Compound, Space group, Theory, Remark, Estimated energy of Ce³⁺'s lowest 4f-5d absorption [eV]
Na3LaH2O2, I4/mmm, "r2SCAN+U ΔSCF, scaled to measurement", -, 2.25
Sr2CaAlO4F, Ima2, "PBEsol ΔSCF, scaled to measurement", -, 3.16
rhombohedral LaLu(CN2)3, R3c, "r2SCAN+U ΔSCF, scaled to measurement", -, 3.32
tetragonal CaMgW2O8, P-4n2, "r2SCAN+U ΔSCF, scaled to measurement", -, 3.78
monoclinic K3GdSc2O6, C2/m, "r2SCAN+U ΔSCF, scaled to measurement", -, 2.06
tetragonal CsBaCaH3S, P4/nmm, "PBEsol ΔSCF, scaled to measurement", -, 2.09
Sr-åkermanite (Sr2MgSi2O7), P-421m, "r2SCAN+U ΔSCF, scaled to measurement", -, 3.74
orthorhombic Ba2MgS3, Pnma, "r2SCAN+U ΔSCF, scaled to measurement", -, 3.02
monoclinic Ba2Ca3Si2N6, C2/c, "r2SCAN+U ΔSCF, scaled to measurement", -, 1.67
monoclinic Li8Sr3Ca3CuP3N12, P21, "r2SCAN+U ΔSCF, scaled to measurement", -, 1.65
tetragonal Ba2LaBO5, I4/mcm, "r2SCAN+U ΔSCF, scaled to measurement", in a strongly distorted host, 2.90
monoclinic NaSr4Y(BO3)4, P2/m, "r2SCAN+U ΔSCF, scaled to measurement", -, 2.78
triclinic Li4Sr4Ga3AlN8, P-1, "r2SCAN+U ΔSCF, scaled to measurement", -, 1.83
tetragonal Ba2AcAlO5, I4/mcm, "PBEsol ΔSCF, scaled to measurement", in a strongly distorted host, 3.72
Cs4Na2La2H3F9, Pm-3m, "r2SCAN+U ΔSCF, scaled to measurement", -, 2.18
orthorhombic tricalcium disilicate, Ima2, "r2SCAN+U ΔSCF, scaled to measurement", -, 3.40